With DFT (LDA), we obtain for HgZnS2 (P3m1) (-3% biaxial strain in the (0001) plane) a volume per atom of 20.8 A^3/atom. With DFT-PBEsol, we obtain for CdGe$_{2}$Sb$_{4}$Sn (#8) (remark: doubtful) an E$_{form}$ of 0.24 eV atom⁻¹. Calculations on InGaN2 (P3m1) with DFT (r2SCAN) yield a calculated band gap of 0.66 eV. Experiment gives In0.5Ga0.5N (alloy, wurtzite, P63mc) a band gap of 1.75 eV (film, 295 K, optical absorption). With DFT (LDA), we obtain for CoGe$_{2}$Ni (#31) (+2% biaxial strain in the (001) plane) an electronic DOS in a window of about ±0.2 eV centered on the Fermi energy of 0.392 states/eV per atom, an E(ε) − E(0) of 8.664 meV/atom and a mean biaxial stress (tension positive) of 5.171 GPa. With CHGNet 0.3.0+D3(BJ) (machine-learned potential), we obtain for CdI2-type I$_{2}$Mg (#164) (+2.4% biaxial strain in the (0001) plane, other dimensions held) a lowest q = 0 optical phonon frequency ν$_{opt}$ (minus sign if imaginary) of 44.43 cm^-1. With DFT (r2SCAN), we obtain for O$_{6}$SnSr$_{2}$Zr (#124) an electron effective mass m* of 0.44 mₑ. Calculations on Al$_{6}$MoO$_{12}$ (#148) (+1.12% shear strain between [11-20] and [1-100]) with DFT-PBEsol (remark: doubtful) yield a directional harmonic mean hole mass ⟨1/m$_{h}$*⟩⁻¹ of 0.990 mₑ. Calculations on C$_{2}$Ge$_{2}$Si$_{3}$Zr (#156) with PET-MAD-S 1.6 (machine-learned potential) yield a polycrystalline shear modulus in the Voigt-Reuss-Hill approximation of 39.99 GPa, a Young's modulus (Voigt–Reuss–Hill average) of 108.5 GPa, an elastic stiffness constant C$_{11}$ of 185.5 GPa, an elastic stiffness constant C$_{12}$ of 88.36 GPa, an elastic stiffness constant C$_{13}$ of 74.25 GPa and an elastic stiffness constant C$_{33}$ of 311.3 GPa. With AM05, we obtain for BBiO$_{4}$ (#82) a polycrystalline shear modulus in the Voigt-Reuss-Hill approximation of 12.59 GPa, a Young's modulus (Voigt–Reuss–Hill average) of 33.47 GPa, an elastic stiffness constant C$_{11}$ of 68.42 GPa, an elastic stiffness constant C$_{12}$ of 11.39 GPa and an elastic stiffness constant C$_{13}$ of 28.16 GPa. Calculations on AlB$_{4}$N$_{5}$ (#160) with SevenNet-0 (machine-learned potential) yield a lowest q = 0 optical phonon frequency ν$_{opt}$ (minus sign if imaginary) of 157.5 cm^-1. With DFT-PBE, we obtain for ClSbSr$_{2}$ (#156) (remark: doubtful) a directional harmonic mean hole mass ⟨1/m$_{h}$*⟩⁻¹ of 0.930 mₑ. Calculations on Gd$_{2}$OSe (#166) with DFT-PBEsol yield a largest local spin magnetic moment μ$_{spin}$ of 6.741 Bohr magnetons. Calculations on Ag$_{2}$BiO$_{3}$ (#7) (+2.25% shear strain between [100] and [010]) with MACE-MPA-0 (machine-learned potential) yield an E(ε) − E(0) of 0.356 meV/atom and a τ of 0.316 GPa. With DFT (LDA), we obtain for PbC (P63/mmc) a volume per atom of 16.1 A^3/atom. Calculations on HfZr3O8 (P-4m2) (+2.25% shear strain between [001] and [110]) with DFT-PBEsol yield an average nearest-neighbor distance of 2.070 angstrom, a d$_{min}$(O–first shell) of 2.060 angstrom and a largest O–ligand distance in the first coordination shell of 2.076 angstrom. With PW91, we obtain for an isolated sheet of InSe a calculated band gap of 1.68 eV.